First-principles data

Q: What does PBE give for a (001) thin film of titanium(IV) carbide (about 9 Å thick, with hafnium in place of the outermost titanium)?
A: The workfunction is 3.89 eV.

Measurements on AgLaSb2 (P4/nmm) find a = 4.391, c = 10.848 Å (tetragonal ZrCuSi2-type, powder XRD).
Q: What does PBEsol give for AgLaSb2 (P4/nmm)?
A: The lattice parameter a is 4.377 angstrom, the c is 10.65 angstrom, the mass density is 7.977 g cm⁻³, the ⟨d_NN⟩ is 3.004 angstrom and the shortest nearest-neighbor distance is 2.844 angstrom.